DFT results

MgZn3S4 (space group I-42m), holes in the valence band
functional: r2SCAN with spin–orbit coupling
Seebeck coefficient α for a doping density of 1e+18/cm³ at 900 K: 763 uV/K
Seebeck coefficient α for a doping density of 1e+19/cm³ at 900 K: 565 uV/K
Seebeck coefficient α for a doping density of 1e+20/cm³ at 900 K: 368 uV/K
Seebeck coefficient α for a doping density of 1e+21/cm³ at 900 K: 181 uV/K

NiV4S8 (space group C2/m)
functional: r2SCAN
volume per atom: 17 Å^3/atom

RbBa4Sb3O (space group I4/mcm)
functional: r2SCAN+rVV10
percent change in lattice parameter a per 1% change in volume: 0.33
percent change in lattice parameter c per 1% change in volume: 0.34

Hf2Pt2GaSb (space group I-42d)
functional: r2SCAN with spin–orbit coupling
remark: The undoped crystal's own electrons and holes change the coefficient by 10 μV/K or more up to 10¹⁸ per cm³ at 900 K, and the second set's often at heavier doping and lower temperature too. Those values hang on the gap, and on giving electrons and holes the same relaxation time. HSE06 gives these bands a gap of 1.20 eV
thermopower S (undoped, T = 600 K): 34 uV/K
thermopower S (undoped, T = 900 K): -10 uV/K

Ba2CaSi4B2O14 (space group I-42m)
functional: r2SCAN
largest longitudinal piezoelectric stress constant: 0.23 C/m2
maximum longitudinal piezoelectric strain constant: 2.5 pC/N
highest shear-mode piezoelectric charge coefficient: 4.4 pC/N
abs(dh): 0.0 pC/N
longitudinal piezoelectric g constant maximised over direction: 38.9 mV m/N
(k_t²)_max: 0.5 %

IrTe6Br3 (space group R-3c)
functional: r2SCAN+rVV10
mean on-site force constant Φii of Ir: 258 N/m
mean on-site force constant Φii of Te: 125 N/m
mean on-site force constant Φii of Br: 39 N/m

Sr2WO5 (space group Pnma)
functional: r2SCAN
remark: has imaginary modes
clamped-ion dielectric permittivity ε(∞): 4.09
n: 2.02
birefringence Δn: 0.071
normal-incidence reflectivity from ε∞: 0.114
high-frequency polarizability α∞: 13.3 Å³ per formula unit
maximum polar-mode LO frequency ωLO: 874 cm-1

CoAl2Cr3S8 (space group R3m), at 600 K
functional: r2SCAN
cutoff frequency for 50% of the phonon heat transport in 100 nm grains: 79 cm-1
cutoff frequency for 90% of the phonon heat transport in 100 nm grains: 188 cm-1

ZnMnScS4 (space group Imma)
functional: r2SCAN
mean on-site force constant Φii of Zn: 90 N/m
mean on-site force constant Φii of Mn: 121 N/m
mean on-site force constant Φii of Sc: 136 N/m
mean on-site force constant Φii of S: 118 N/m

monoclinic Sr2CdWO6
functional: r2SCAN
remark: without LO-TO splitting
ω_max(Γ): 816 cm-1
lab value: highest zone-centre phonon 824 cm⁻¹ (powder, Raman)

Cs2SnAs2 (space group Ibam)
functional: HSE06 with spin–orbit coupling
ni at 900 K: 5.7e+15 cm^-3

SrPtGe3 (space group I4mm)
functional: r2SCAN
Sr root mean square displacement (1D RMSD) at 298 K: 0.096 Å
Pt root mean square displacement (1D RMSD) at 298 K: 0.078 Å
Ge root mean square displacement (1D RMSD) at 298 K: 0.089 Å

Ag2PdF4 (space group I4/mmm)
functional: r2SCAN
mean on-site force constant Φii of Ag: 47 N/m
mean on-site force constant Φii of Pd: 385 N/m
mean on-site force constant Φii of F: 104 N/m

Al4SbAs3 (space group P-43m)
functional: HSE06
clamped-ion dielectric permittivity ε(∞): 8.71
n: 2.95
birefringence Δn: 0.000
normal-incidence reflectivity from ε∞: 0.244
high-frequency polarizability α∞: 33.4 Å³ per formula unit

HgGa4As4S (space group R3m), electrons
functional: HSE06 with spin–orbit coupling
peak relaxation-time-normalized power factor at 900 K with S at least 100 μV K⁻¹ in absolute value: 5.0 ×10¹⁰ W/(m K² s)

tellurium disulfide (space group C2)
functional: r2SCAN+rVV10
calculated electronic band gap Eg in the nonpolar reference state: 0.98 eV